Calculated properties

C7Ge4Si in P3m1 by PET-OMat-S (machine-learned potential) (remark: doubtful: the cell is unstable against strain in DFT) -> bulk modulus K 120 GPa
Ba3Zn3SbAs2H3 in R3, No. 146 by r2SCAN -> calculated density 5.650 g/cm^3, mean distance to the closest neighbouring atom 2.152 angstrom, length of lattice vector a 7.631 angstrom, cell length c 15.43 angstrom, mean first-shell distance at the Zn site 1.711 angstrom
Y2AlInI8 in P-1 by LDA -> lowest zone-center optical phonon frequency (negative if imaginary) 22.56 1/cm
Na2CaCd2Te4 in C2/m, No. 12 by HSE06 -> electron effective mass m* 0.21 m_0
PbSi3 in Fmm2, No. 42, in the unit cell of SnSi3 by r2SCAN -> mean distance to the closest neighbouring atom 2.399 angstrom, mean distance d_avg of the 4 nearest atoms from the Pb site 2.621 angstrom
SrNiZnGe2 in I4mm, No. 107 by r2SCAN -> electronic density of states near the Fermi level (within about 0.2 eV) 0.429 states/eV per atom, direction-averaged Drude plasma frequency 5.081 eV, Drude ħω_p (ab-plane component) 5.405 eV, intraband plasma frequency ω_p (E ∥ c) 4.361 eV, product of resistivity and electron mean free path, averaged over directions 13.07 10⁻¹⁶ Ω m², resistivity–mean free path product in the basal plane 11.42 10⁻¹⁶ Ω m²
Mn2CoGe in F-43m, No. 216, +1.5% axial strain along [001] at fixed cross-section by CHGNet 0.3.0 (machine-learned potential) (remark: without LO-TO splitting) -> highest-frequency Γ mode without LO–TO splitting 156 1/cm
ordered GaAlTe1.5S1.5 in Cm, No. 8 by rVV10 -> length of lattice vector a 20.31 angstrom, unit-cell parameter b 3.951 angstrom, cell length c 6.282 angstrom, calculated density 4.432 g/cm^3, mean distance to the closest neighbouring atom 2.439 angstrom, interaxial angle β in the conventional cell 91.46 deg
RbFeF6 in R-3m, No. 166 by PBEsol -> G_VRH 6.36 GPa, VRH Young's modulus 16.69 GPa, single-crystal elastic constant C11 25.58 GPa, single-crystal elastic constant C12 11.01 GPa, single-crystal elastic constant C13 6.88 GPa, single-crystal elastic constant C33 33.23 GPa
omega-phase titanium, +2.4% [1-100] uniaxial strain by HSE06 -> volume per atom 17.1 Å³ per atom [lab value: unstrained Ti (P63/mmc): volume = 17.66 Å³/atom (diffraction)]
Mn3ZnC in Pm-3m, No. 221 by MS-B86bl -> theoretical band gap E_g 0.00 eV
Sc3SnTe2 in Immm, No. 71 by HSE06 -> ΔE_f -1.13 eV atom⁻¹
MgCN2 in R-3m by HSE06 -> theoretical band gap E_g 5.13 eV
Pb3ZnSe3Te in R3m, No. 160 by HSE06 (remark: without LO-TO splitting) -> highest-frequency Γ mode without LO–TO splitting 159 1/cm
lithium platinate in C2/m, No. 12 by r2SCAN+D3(BJ) -> theoretical band gap E_g 2.45 eV [lab value: band gap = 2.3 eV (UV-visible reflectance)]
NiAs-type titanium(II) selenide in P63/mmc, No. 194, biaxial ε_∥ = -1%, (11-20) plane by HISS -> theoretical band gap E_g 0.00 eV